DFT results

orthorhombic FeCo(010) (Cmmm, No. 65), 12.1 Å film
functional: PBE
average distance from each atom to its closest neighbor: 2.426 Å
distance between the top and bottom atomic planes of the slab: 10.19 Å
minimum interatomic distance: 2.380 Å

trigonal SrMg2Bi2(11-20) (P-3m1, No. 164), 9.6 Å film
functional: HSE06
computed smallest direct gap: 1.173 eV

cubic ZnO (zinc monoxide) (F-43m, No. 216), (110) face, 6.4 Å film
functional: PBE0@PBE
ionisation energy: 7.8 eV
experimental value: ZnO (P63mc): ionisation energy 8 eV (approximate)

rhombohedral InGaSe2 (R3m, No. 160), atomically thin sheet, 4 layers
functional: rVV10
remark: doubtful
ionisation energy: 5.2 eV

B1 zirconium(III) nitride(001), 11.5 Å film
functional: RPBE
electron work function: 2.0 eV
experimental value: ZrN (Fm-3m): work function 3.9 eV

α-HgI2 (P42/nmc), sheet, 1 layer
functional: LDA
ionisation energy: 6.3 eV

RuTe2 (Pa-3), (001) surface, 9.7 Å film
functional: PBE
EA: 4.3 eV

MoReS4 (Pm), sheet, 2 layers
functional: PBE+D3(BJ)
average distance from each atom to its closest neighbor: 2.386 Å
separation of the outermost nuclei along the surface normal: 9.317 Å
average layer spacing d_avg: 6.026 Å

K2WBrCl5 (I4mm)
functional: PET-OMat-S (machine-learned potential)
mean atomic volume: 29 Å3/atom

zinc-blende germanium carbide, neutral Li interstitial (Li_i), 54-atom cell, C-rich
functional: PBE
E_f: 1.9 eV

hexagonal BaAgAs(11-20) (P63/mmc, No. 194), 6.8 Å film
functional: LDA
surface energy: 1.0 J m-2

tetragonal WTiO4(100) (I-4m2, No. 119), 7.8 Å film
functional: PBEsol
electron work function: 3.9 eV

orthorhombic ZrMo2N3 (Cmc21, No. 36)
functional: BLYP
electronic density of states near the Fermi level (within about 0.4 eV): 0.318 states/eV per atom

InGaS3 (R3c), (11-20) surface, 12.7 Å film
functional: HSE06@PBE
remark: doubtful: the cells may differ in a second way, such as a distortion that only some of them made, so their differences needn't come from the stated change
computed smallest direct gap: 2.411 eV
experimental value: bulk InGaS3 (P61): band gap 2.73 eV (imaging spectroscopic ellipsometry)

tetragonal LaYSc2O6 (I-42m, No. 121)
functional: SevenNet-l3i5 (machine-learned potential)
largest normal-mode wavenumber at the simulation cell's Brillouin-zone center: 735.4 1/cm

orthorhombic magnesium silicon nitride, neutral Si-on-Mg antisite (Si_Mg), 32-atom cell, from the pure elements
functional: LAK
remark: doubtful: it includes the strain energy of another functional's geometry
E_f: 5.1 eV

In2SeS (P63mc), sheet, 1 layer
functional: r2SCAN+D3(BJ)
remark: doubtful
EA: 4.3 eV

hexagonal Co3Si(0001) (P63/mmc, No. 194), 7.9 Å film
functional: LDA
electronic density of states near the Fermi level (within about 0.2 eV): 1.513 states/eV per atom
spin polarisation near the Fermi level: -58.53 %
maximum spin magnetic moment on a single atom: 1.183 μ_B

ZrSnS2Se2 (P2/m), sheet, 2 layers
functional: PBE+rVV10L
electron work function: 6.1 eV

cubic Li2AgSn (F-43m, No. 216)
functional: r2SCAN+rVV10
computed E_g: 0.0 eV

trirutile lithium hexafluorotitanate, neutral F vacancy (V_F) (site 1 of 2), 36-atom cell
functional: HSE03
computed largest energy gap near the Fermi level: 5.393 eV
computed occupied-unoccupied gap: 0.098 eV
net spin magnetisation per cell: 1 μ_B
maximum spin magnetic moment on a single atom: 0.645 μ_B

hexagonal WMoS4 (P-6m2, No. 187), neutral S vacancy (V_S) (next to 3 W), under +2.25% of biaxial strain in the (0001) plane, 24-atom cell, from the pure elements
functional: LDA
remark: doubtful: it includes the strain energy of another functional's geometry
E_f: 3.9 eV

hexagonal close-packed elemental lithium(0001), 12.7 Å film
functional: rSCAN
computed E_g: 0.0 eV
experimental value: bulk Li (bcc, Im-3m): band gap 0 eV (a metal, no gap)

trigonal Sn2PbS3(10-10) (P-3m1, No. 164), 3.6 Å film
functional: PBE
ionisation energy: 4.6 eV